Calculated properties

Within LAK, distrontium rhodate (Sr$_{2}$RhO$_{4}$) (I4/mmm, No. 139) is found to have a density of states within about 0.2 eV of the Fermi level of 0.328 states/eV per atom, a spin polarisation near the Fermi level of -91.15 % and a largest spin moment on one atom of 0.626 μB.
Within LDA, cesium auride (CsAu) (Pm$\bar{3}$m, No. 221) is found to have a lattice constant a of 4.056 Å, a density of 8.209 g/cm³, a mean distance to the nearest neighbour of 3.513 Å, a shortest distance from Au to its first shell of neighbours of 3.513 Å and a longest distance from Au to its first shell of neighbours of 3.513 Å. Measurements on CsAu (Pm-3m) find a = 4.262 Å (diffraction) and a density of 7.065 g/cm³ (CsCl type).
bct tin (I4/mmm, No. 139) was studied in GGA-PBEsol, where its density of states within about 0.2 eV of the Fermi level equals 0.521 states/eV per atom and its mean Fermi velocity equals 15.58 10⁵ m/s.
BaMgOS (Cmcm, No. 63) was studied in HSE06@PBE, where its calculated band gap equals 3.64 eV.
Within GGA-PBEsol, AgCl$_{2}$Li (P4/mmm, No. 123) (remark: doubtful) is found to have a hole mass (harmonic mean over directions) of 0.967 m_e.
Within GGA-PBEsol, CoGePdSi (Pmn2$_{1}$, No. 31) is found to have a calculated band gap of 0.00 eV.
Within GW (G0W0 from PBEsol), nitratine (sodium nitrate) is found to have a calculated smallest direct gap of 7.474 eV.
CoNbSe$_{4}$ (P$\bar{6}$m2, No. 187) was studied in r²SCAN+rVV10, where its density of states within about 0.2 eV of the Fermi level equals 0.738 states/eV per atom.
ZrNi4Sn (F-43m) was studied in GGA-PBEsol, where its lattice constant a equals 6.835 Å, its density equals 9.251 g/cm³ and its mean distance to the nearest neighbour equals 2.552 Å.
Within LDA, AuIO$_{4}$ (I$\bar{4}$2m, No. 121) (remark: doubtful: it relaxed to a cell whose proportions differ from the given one's by over 8%) is found to have a volume of 14.6 Å³/atom.
Within r²SCAN+D3(BJ), indium monotelluride (InTe) (C2/m, No. 12) (on the lattice of InSe) (remark: doubtful: so small a gap may close between the k-points) is found to have a calculated band gap of 0.05 eV. In experiments on unstrained InTe (I4/mcm), the band gap is 0.22 eV (polycrystal, optical absorption).
Within PET-OMat-S (machine-learned potential), ordered W$_{0.5}$Mo$_{0.5}$O$_{3}$ (Fm$\bar{3}$m, No. 225) (+3% biaxial strain in the (001) plane, other dimensions held) is found to have an energy relative to the unstrained cell of 41.76 meV/atom and a mean in-plane stress, positive in tension of 14.41 GPa.
niobium(V) oxide (Nb$_{2}$O$_{5}$) (Pmmn, No. 59) was studied in GGA-PBEsol, where its mean electron mass equals 0.59 m_e. In experiments on Nb2O5 (α), the electron mass is 4 m_e (oxygen-deficient, n-type, Seebeck effect).
SeTe$_{2}$Zn$_{3}$ (Imm2, No. 44) was studied in SevenNet-0 (machine-learned potential), where its volume equals 27.5 Å³/atom.
manganese bismuth (MnBi) (P6$_{3}$/mmc, No. 194) was studied in LDA, where its density of states within about 0.2 eV of the Fermi level equals 0.636 states/eV per atom, its mean Fermi velocity equals 4.522 10⁵ m/s, its spin polarisation near the Fermi level equals -10.50 % and its largest spin moment on one atom equals 3.249 μB. In experiments on MnBi (P63/mmc), the ordered moment is 3.5 μB (single crystal, for Mn, 300 K, single-crystal neutron diffraction).
Lu$_{2}$MgS$_{4}$ (Fd$\bar{3}$m, No. 227) (+3.6% biaxial strain in the (001) plane) was studied in GGA-PBEsol, where its energy relative to the unstrained cell equals 12.85 meV/atom and its mean in-plane stress, positive in tension equals 2.453 GPa.